Q: What does r2SCAN give for V2Ni9Si in P4/mmm?
A: The maximum sphere-projected spin moment is 0.77 Bohr magnetons.

Task: estimate the r2SCAN result for Cr2Rh3Pt3 in Pmmm.
Answer: maximum sphere-projected spin moment 3.01 Bohr magnetons

Q: What does r2SCAN+U+rVV10 give for Co(NO3)2·2H2O in P21/c?
A: The maximum sphere-projected spin moment is 2.62 Bohr magnetons, the average spin splitting in the highest 1 eV of occupied states is 0.013 eV, the average spin splitting within 1 eV above the conduction band minimum is 0.010 eV and the min E(other magnetic orders) − min E(altermagnetic orders) is -0.1 meV per magnetic atom.

Q: What does r2SCAN give for 6H-LiBa3Ir2O9?
A: The maximum sphere-projected spin moment is 0.79 Bohr magnetons and the min E(other magnetic orders) − min E(altermagnetic orders) is -5.3 meV per magnetic atom.

Q: What does r2SCAN+U give for Ba3InPu2O9 in P1?
A: The maximum sphere-projected spin moment is 3.44 Bohr magnetons.

Q: What does r2SCAN give for VRhP in Pnma?
A: The maximum sphere-projected spin moment is 1.66 Bohr magnetons and the min E(other magnetic orders) − min E(altermagnetic orders) is -89 meV per magnetic atom.

Q: What does r2SCAN give for AgRuO3 in Pmmm?
A: The maximum sphere-projected spin moment is 0.76 Bohr magnetons.

Experiment gives K2FeF5 (Pna21) an ordered moment of 3 μB (for Fe, extrapolated to 0 K).
Task: estimate the r2SCAN+U result for K2FeF5 in Pnma.
Answer: maximum sphere-projected spin moment 4.02 Bohr magnetons and min E(other magnetic orders) − min E(altermagnetic orders) -35 meV per magnetic atom

Q: What does r2SCAN give for Rb2KCuF6 in I4/m?
A: The maximum sphere-projected spin moment is 1.22 Bohr magnetons.

Q: What does r2SCAN give for Sr2FeGeN in P21/m?
A: The maximum sphere-projected spin moment is 2.26 Bohr magnetons.

In the lab, CaMnGe (P4/nmm) shows an ordered moment of 3.8 μB (powder, for Mn, neutron diffraction).
Task: estimate the r2SCAN result for CaMnGe in P4/nmm.
Answer: maximum sphere-projected spin moment 3.91 Bohr magnetons

Task: estimate the r2SCAN result for Pd2VSe4 in C2/m.
Answer: maximum sphere-projected spin moment 1.72 Bohr magnetons

Q: What does r2SCAN+U give for InGaVF6 in P312?
A: The maximum sphere-projected spin moment is 2.29 Bohr magnetons.

Q: What does r2SCAN give for Cr2Rh3Ir4 in C2/m?
A: The maximum sphere-projected spin moment is 2.51 Bohr magnetons.

Q: What does r2SCAN give for Ru2PdPt9 in P4/mmm?
A: The maximum sphere-projected spin moment is 1.92 Bohr magnetons.

Q: What does r2SCAN give for UFe2Al10 in Cmcm?
A: The maximum sphere-projected spin moment is 2.36 Bohr magnetons.

Task: estimate the r2SCAN result for Gd4Si3S12 in R3c.
Answer: maximum sphere-projected spin moment 6.98 Bohr magnetons, average spin splitting in the highest 1 eV of occupied states 0.007 eV and average spin splitting within 1 eV above the conduction band minimum 0.004 eV

Q: What does r2SCAN give for Mn3CoAs2 in P-4m2?
A: The maximum sphere-projected spin moment is 3.95 Bohr magnetons.

Task: estimate the r2SCAN result for LaCo2GaC in Cmcm.
Answer: maximum sphere-projected spin moment 1.02 Bohr magnetons

Task: estimate the r2SCAN result for X1-Gd2SiO5.
Answer: maximum sphere-projected spin moment 6.87 Bohr magnetons and min E(other magnetic orders) − min E(altermagnetic orders) -0.1 meV per magnetic atom

Task: estimate the r2SCAN+rVV10 result for LiTlReBr6 in P-31c.
Answer: maximum sphere-projected spin moment 1.95 Bohr magnetons

Task: estimate the r2SCAN result for YbCo6Ge6 in P6/mmm.
Answer: maximum sphere-projected spin moment 1.07 Bohr magnetons and min E(other magnetic orders) − min E(altermagnetic orders) -25 meV per magnetic atom

Q: What does r2SCAN give for TiMnRuRh in F-43m?
A: The maximum sphere-projected spin moment is 3.83 Bohr magnetons.

Q: What does r2SCAN give for Ba3O2(PO4) in Cm?
A: The maximum sphere-projected spin moment is 0.48 Bohr magnetons and the min E(other magnetic orders) − min E(altermagnetic orders) is -2.0 meV per magnetic atom.